Simulation summary

r²SCAN predicts that MnGaPo2 (P-3m1, trigonal) has a largest atom-resolved magnetic moment of 4.28 μB, a magnetic polarization J of 0.00 T, a magnitude of the spin polarisation of the Fermi-level density of states of 0.00 % and an energy advantage of parallel spin alignment over the best alternative arrangement of -271 meV per magnetic atom.

r²SCAN+U predicts that spinel manganese chromite has a largest atom-resolved magnetic moment of 4.02 μB, a magnetic polarization J of 0.15 T and an energy advantage of parallel spin alignment over the best alternative arrangement of -25 meV per magnetic atom. When MnCr2O4 (Fd-3m) is measured, the saturation moment per atom is 0.176 μB.

r²SCAN+U predicts that potassium ferrite (KFeO2) (P2_12_12_1, orthorhombic) has a largest atom-resolved magnetic moment of 3.68 μB, a magnetic polarization J of 0.00 T and an energy advantage of parallel spin alignment over the best alternative arrangement of -307 meV per magnetic atom. In the lab, KFeO2 (Pbca) shows an ordered moment of 3.91 μB (for Fe).

r²SCAN gives LiBiCu2Fe4O12 (Immm) a largest atom-resolved magnetic moment of 3.13 μB, a magnetic polarization J of 0.84 T, a magnitude of the spin polarisation of the Fermi-level density of states of 61 % and an energy advantage of parallel spin alignment over the best alternative arrangement of 47.1 meV per magnetic atom.

r²SCAN gives OsNbO4 (I4_1md, tetragonal) a largest atom-resolved magnetic moment of 0.46 μB, a magnetic polarization J of 0.00 T, a magnitude of the spin polarisation of the Fermi-level density of states of 0.00 % and an energy advantage of parallel spin alignment over the best alternative arrangement of -7 meV per magnetic atom.

r²SCAN gives Ba3Cu2O5 (Immm, orthorhombic) a largest atom-resolved magnetic moment of 0.44 μB, a magnetic polarization J of 0.00 T and an energy advantage of parallel spin alignment over the best alternative arrangement of -70 meV per magnetic atom.

r²SCAN predicts that CoTi2WN5 (P1, triclinic) (remark: the magnetic order is undecided) has a largest atom-resolved magnetic moment of 1.84 μB, a magnetic polarization J of 0.24 T and a magnitude of the spin polarisation of the Fermi-level density of states of 69 %.

r²SCAN gives Hf6Ti20FeC27 (Fm-3m) a largest atom-resolved magnetic moment of 2.29 μB, a magnetic polarization J of 0.05 T, a magnitude of the spin polarisation of the Fermi-level density of states of 19 % and an energy advantage of parallel spin alignment over the best alternative arrangement of 10 meV per magnetic atom.